The (100) face of LaBiOSe2 in P4/nmm (6.2 Å slab) was studied in PBE+D3 (remark: doubtful: it includes the strain energy of another functional's geometry), where its surface energy equals 0.82 J m⁻².
Within LDA, a 2D sheet of TaSnSe4 in P2/m (number of layers: 1) is found to have a WF of 5.56 eV.
CoNiCu in P3m1 was studied in GGA-PBE, where its DOS near EF (about ±0.4 eV) equals 1.069 states/eV per atom, its electron spin polarization in an energy window around EF equals -66.00 % and its largest atomic spin magnetic moment equals 1.744 μ_B.
Sn3Ge6Se2S4Te3 in Cm was studied in HSE, where its calculated energy gap equals 0.66 eV.
Within MACE-MPA-0 (machine-learned potential), Ru3Ni in Cmc21 is found to have a frequency of the lowest Γ-point optical mode (negative values denote imaginary frequencies) of 114.4 cm^-1.
The (100) face of Cs2LiVS4 in Fddd (5.8 Å slab) was studied in revPBE, where its conduction band minimum below the vacuum level equals 3.44 eV.
Within r2SCAN+rVV10, the (110) face of YScInN3 in I4mm (4.7 Å slab) is found to have a conduction band minimum below the vacuum level of 2.73 eV.
A Se(P) center in alpha-LiMgP (1 in every 16 substituted) was studied in r²SCAN (remark: doubtful), where its total spin moment per cell equals 0.107 μ_B and its largest atomic spin magnetic moment equals 0.001 μ_B.
ordered Si0.5Ge0.5C in P-4m2 was studied in GFN1-xTB (tight binding), where its mixing energy relative to SiC and GeC in the F-43m structure equals -76.60 meV atom⁻¹.
Within r²SCAN, the (100) face of ordered InP0.2As0.8 in I-4m2 (4.3 Å slab) is found to have an ionisation energy of 5.34 eV.
NaCl-type hafnium monocarbide was studied in optB86b-vdW, where its volume per atom equals 12.4 Å³/atom.
Within GGA-PBE, a neutral Mo(Mg) center in MgMo4Al in C2/m (supercell of 36 atoms) is found to have a DOS near EF (about ±0.4 eV) of 0.722 states/eV per atom.
Within GGA-PBEsol, a neutral Cu-on-In antisite in delafossite CuInO2 in R-3m (28-atom cell) is found to have a calculated occupied-unoccupied gap of 0.231 eV.
The (110) face of beta-YDS in C2/m (16.1 Å slab) was studied in HSE03, where its calculated smallest valence-to-conduction band gap at the same k-point equals 5.610 eV.
Within GGA-PBE, an In(Ti) center in Mn2TiSnO6 in R3 (1 in every 4 substituted) is found to have a substitution energy E_sub of 4.52 eV.
The (101) surface of tetragonal BaFe2As2 in I4/mmm (11.4 Å film) was studied in r2SCAN+rVV10 (remark: doubtful: it includes the strain energy of another functional's geometry), where its surface energy equals 1.48 J m⁻².
The (100) face of hafnium silicon selenide in P4/nmm (8.9 Å slab) was studied in r²SCAN (remark: doubtful: it includes the strain energy of another functional's geometry), where its surface energy equals 1.89 J m⁻².
Within HSE, ordered Mg0.5Cd0.5GaAlO4 in Imm2 is found to have a calculated largest energy gap near the Fermi level of 4.560 eV and a calculated occupied-unoccupied gap of 4.560 eV.
The (11-20) surface of TiHfCN in R3m (7.8 Å film) was studied in r²SCAN, where its DOS near EF (about ±0.2 eV) equals 0.270 states/eV per atom.
The (0001) face of C40 tantalum disilicide in P6422 (11.0 Å slab) was studied in GGA-PBEsol (remark: doubtful: it includes the strain energy of another functional's geometry), where its surface energy equals 2.68 J m⁻².
A neutral V(Ge) center (site 2 of 2) in ordered Sn0.25Ge0.5Si0.25O2 in P2 (supercell of 24 atoms) was studied in r²SCAN, where its average nearest-neighbor outward relaxation at the defect site equals 0.066 angstrom and its largest host-atom relaxation distance equals 0.230 angstrom.
A slab model of the (001) surface of table salt (t ≈ 14 Å, outermost Na atoms replaced with K) was studied in HSE06@PBE, where its conduction band minimum below the vacuum level equals 0.71 eV.
Within GGA-PBE, a N(O) center in cadmium(II) oxide in Fm-3m (1 in every 16 substituted) (remark: doubtful) is found to have a substitution energy E_sub of 4.53 eV.
Within MACE-MPA-0 (machine-learned potential), WMoSi4 in Cmmm is found to have a volume per atom of 13.5 Å³/atom.
A neutral V(Mo) center in ordered W0.5Mo0.5Te2 in P-6m2 (biaxially strained by -1.5% in the (0001) plane, supercell of 24 atoms, pure-element chemical potentials) was studied in PET-OMAD-S (machine-learned potential) (remark: doubtful: it includes the strain energy of another functional's geometry), where its E_form equals 2.67 eV.
The (001) face of lime (calcia) (9.6 Å slab) was studied in HSE06@PBE, where its calculated smallest valence-to-conduction band gap at the same k-point equals 4.292 eV. Experiment gives bulk CaO (Fm-3m) a smallest direct gap of 7.08 eV (assigned to Γ though others put the least direct gap at X, at an unstated temperature).
Within RPBE, ordered Al0.5In1.5NAs in P3m1 is found to have a DOS near EF (about ±0.4 eV) of 0.212 states/eV per atom.
The (110) face of Mo6C5 in C2/m (4.4 Å slab) was studied in r2SCAN+SOC (remark: doubtful: it includes the strain energy of another functional's geometry), where its surface energy equals 2.27 J m⁻².
Within GGA-PBEsol, a sheet of 3R-MoS2 in R3m (1 layer) is found to have an ionisation energy of 5.97 eV. Measurements on MoS2 (2H monolayer, P63/mmc) find an ionisation energy of 6.02 eV (monolayer, UPS).
Within MACE-MPA-0 (machine-learned potential), SnGe2SeTe2 in Cm is found to have a B0 of 26 GPa.
Within GGA-PBEsol, a neutral Si vacancy (site 4 of 4) in ZrTiSi4 in Amm2 (30-atom cell) is found to have a DOS near EF (about ±0.4 eV) of 0.298 states/eV per atom.
Within HSE06@PBE, a neutral Se interstitial in MoWSe4 in P-6m2 (24-atom cell) (remark: doubtful: the cells may differ in a second way, such as a distortion that only some of them made, so their differences needn't come from the stated change) is found to have a calculated largest energy gap near the Fermi level of 0.802 eV and a calculated occupied-unoccupied gap of 0.802 eV. Experiment gives Mo0.5W0.5Se2 (monolayer, P63/mmc) an optical gap of 1.63 eV (monolayer, 12 K, photoluminescence).